First-principles data

Formula	Symmetry	Case	Theory	Remark	V/N [Å^3/atom]	observed
orthorhombic Tl2Ga2SeTe3	#65	-	PET-OMAD-S (machine-learned potential)	-	28.5	-
trigonal NbSi3C2Ge2	#156	under 4 GPa pressure	MACE-MPA-0 (machine-learned potential)	-	14.1	-
rhombohedral MgGeN2	#166	-	LDA	-	9.2	-
trigonal InB3N4	#156	-	revPBE+D3(BJ)	-	7.8	-
Hf2MoSi6	I4/mmm	-	MACE-MPA-0 (machine-learned potential)	-	14.9	-
NbN	Fm-3m	-	r²SCAN	-	11.0	volume 10.52 Å³/atom (diffraction)
Zr3PtSi4	Pm	-	SevenNet-0 (machine-learned potential)	-	17.4	-
W4S3Se5	P3m1	P3m1 order with 30% unlike pairs	PBE+D3(BJ)	-	18.9	-
trigonal GaAlN2	#156	-	PBEsol	-	10.9	-
tetragonal BaCaMn2Bi4	#99	biaxial ε∥ = +1%, (100) plane	SevenNet-l3i5 (machine-learned potential)	not the ground state	30.4	-
monoclinic IrCoSi2	#4	biaxial ε∥ = +1.2%, (001) plane	PBEsol	-	12.2	-
tetragonal CsRbClI	#99	biaxial ε∥ = -2.4%, (001) plane	optB88-vdW	-	45.8	-
hexagonal Cu6GaBi	#187	biaxial ε∥ = +1%, (0001) plane	PET-OMat-S (machine-learned potential)	-	14.6	-
trigonal AsGe2BiSe5	#156	-	rVV10	-	26.1	-
cubic NbOs2	#227	-	PBEsol	-	15.7	-
InGaAsSb	P3m1	-	PBE	-	30.0	-
cubic GeSn7	#215	-0.8% strain applied along the [110] axis	SCAN	-	33.5	-
orthorhombic CoVTe4	#65	-	LDA	-	22.9	-
orthorhombic Fe3NiB2	#63	biaxial ε∥ = +2%, (001) plane	r²SCAN	-	9.2	-
tetragonal TlAuBi2	#123	-	PBE	-	27.8	-
AgCu2Sn	Pmm2	-	LDA	-	15.1	-
Y4BiAsO4	C2/m	-3% uniaxial strain along [010]	MACE-MPA-0 (machine-learned potential)	-	19.4	-
Ba3ZrTi2O9	Amm2	-2% uniaxial strain along [100]	rigid-ion Morse (force field)	doubtful	13.4	-
MnSe	P63/mmc	+3.6% biaxial strain in the (11-20) plane	PBEsol	not the ground state	18.2	unstrained MnSe (P63mc): volume 24.70 Å³/atom (diffraction)
tetragonal W2CoCu	#123	-	r²SCAN	-	13.4	-
In7GaAs8	Pm	-2.25% biaxial strain in the (001) plane	LDA	-	26.0	-
rhombohedral Ga2TeSe	#160	under 2 GPa pressure	PBE+D3(BJ)	-	25.6	-
tetragonal KLaSn2Te6	#123	-	PBEsol	-	36.3	-
cubic V3O4	#227	biaxial ε∥ = -2.4%, (001) plane	MS2	-	10.9	-
trigonal Sn5S8Se2	#156	-	PBE+D3(BJ)	-	23.0	-
trigonal SnBiBr	#156	under 1 GPa pressure	r2SCAN+D3(BJ)	-	29.0	-
monoclinic VTiNbO6	#8	-	PET-OMat-S (machine-learned potential)	-	12.0	-